DFT results

Ga$_2$Al$_4$N$_5$P (P3m1), neutral P on the Al site (P$_{\mathrm{Al}}$) (site 4 of 4), 36-atom cell, from the pure elements / HSE (remark: doubtful: it includes the strain energy of another functional's geometry) / E$_{form}$ 5.74 eV
CsIO3 (caesium iodate) (Pmn21), Ti-on-I substitution, 1 in every 6 substituted / HISS / computed widest band gap in the vicinity of the Fermi level 3.930 eV / computed highest occupied to lowest unoccupied eigenvalue gap 3.930 eV / total spin magnetic moment of the cell 1 Bohr magnetons / largest on-site spin moment 0.817 Bohr magnetons; vs experimental value: undoped CsIO3 (R3m): band gap = 4.2 eV (powder)
Sc4SiSe3 (I4/mmm), neutral Si-on-Se antisite (site 2 of 2), 32-atom cell, from the pure elements / HSE (remark: doubtful: it includes the strain energy of another functional's geometry) / E$_{form}$ 1.69 eV
Mg8ScPt6 (R-3) / GGA-PBEsol / V/N 18.5 A^3/atom